- PbMg4SeTe4 (I4/mmm): vdW-DF-cx volume 26.6 Å³ per atom
- Be3 Cd2 S4 Se2 Zn1 (P1, no. 1): PET-OMAD-S (machine-learned potential) volume 18.8 Å³ per atom
- WVPd4 (P4/mmm): PET-OMAD-S (machine-learned potential) volume 14.4 Å³ per atom
- brownmillerite-type Sr2In2O5, uniaxial strain ∥ [100]: -0.8%: PET-MAD-S 1.6 (machine-learned potential) volume 15.6 Å³ per atom [experiment: unstrained Sr2In2O5 (Ima2): volume = 15.46 Å³/atom (diffraction)]
- Cd1 Cu3 Te6 Zn2 (P3m1, no. 156): DFT-PBEsol volume 26.9 Å³ per atom
- Ac1 Na2 S4 Y1 (P2/m, no. 10), at 1.5 GPa: DFT-r2SCAN volume 24.3 Å³ per atom
- Cd1 Mg3 S2 Te2 (Pm, no. 6): DFT-PBEsol volume 28.0 Å³ per atom
- Na2 Sn1 Te4 Zn1 (I-4, no. 82): r²SCAN+rVV10 volume 34.7 Å³ per atom
- Ca2 Mg1 Pd2 (Immm, no. 71), biaxially strained by +0.8% in the (001) plane: DFT-PBEsol volume 22.2 Å³ per atom
- Cu2 S1 Sc2 Te3 (C2, no. 5), biaxially strained by +1.5% in the (100) plane: r²SCANh+SOC volume 23.9 Å³ per atom
- Sb4 Se3 (R-3m, no. 166), uniaxial strain ∥ [1-100]: +2%: rVV10 volume 29.8 Å³ per atom
- Al2 Ga1 W1 (I4/mmm, no. 139): OFR2 volume 14.8 Å³ per atom
- Cd1 Mg5 S5 Se1 (P3m1, no. 156): HSEsol volume 23.2 Å³ per atom
- Al2 Sc1 (P6/mmm, no. 191): MS0 volume 18.5 Å³ per atom
- As1 Os1 Sb1 (Pmn21, no. 31): DFT-r2SCAN volume 19.3 Å³ per atom
- CdIn2SiO6 (R3): DFT-HSE06 volume 11.4 Å³ per atom
- Ni3 Pd2 Sn2 (R-3m, no. 166): DFT-r2SCAN volume 14.6 Å³ per atom
- δ-AuSn: MACE-MPA-0 (machine-learned potential) volume 23.8 Å³ per atom [experiment: volume = 22.35 Å³/atom (diffraction)]
- ScGaAl2N4 (P-42m), -1.5% uniaxial strain along [001]: AM05 volume 11.6 Å³ per atom
- C1 Sb1 Ti2 (P63/mmc, no. 194): DFT (LDA) volume 14.2 Å³ per atom
- Cr3 Ru1 (Immm, no. 71): SevenNet-l3i5 (machine-learned potential) volume 12.4 Å³ per atom
- C1 Ge3 Si6 Sn2 (Fmm2, no. 42): GFN1-xTB (tight binding) volume 22.4 Å³ per atom
- Cl1 O1 Tl1 (Pmmn, no. 59): r²SCAN+D3(BJ) volume 21.1 Å³ per atom
- Al1 Ba2 Ca1 (P4/mmm, no. 123): MACE-MPA-0 (machine-learned potential) volume 43.5 Å³ per atom
- RbK3N4F2 (Cm): DFT-PBEsol volume 18.8 Å³ per atom
- Cl1 I1 Li1 (P1, no. 1): DFT-PBEsol volume 30.8 Å³ per atom
- O6 Os2 Sr1 (P-31m, no. 162): HISS volume 13.7 Å³ per atom
- alpha-quartz SiO2: GAM volume 13.0 Å³ per atom [experiment: volume = 12.58 Å³/atom (diffraction)]
- Au1 Bi1 Pt6 (Fm-3m, no. 225): DFT-r2SCAN volume 16.6 Å³ per atom
- MgPb3SnS5 (R3m): DFT (LDA) volume 22.9 Å³ per atom
- Sr2PdPtAg2Ge4 (C222): MACE-MPA-0 (machine-learned potential) volume 21.1 Å³ per atom
- Bi1 In4 Sb3 (P-43m, no. 215), biaxially strained by +4.5% in the (001) plane: DFT-PBEsol volume 36.7 Å³ per atom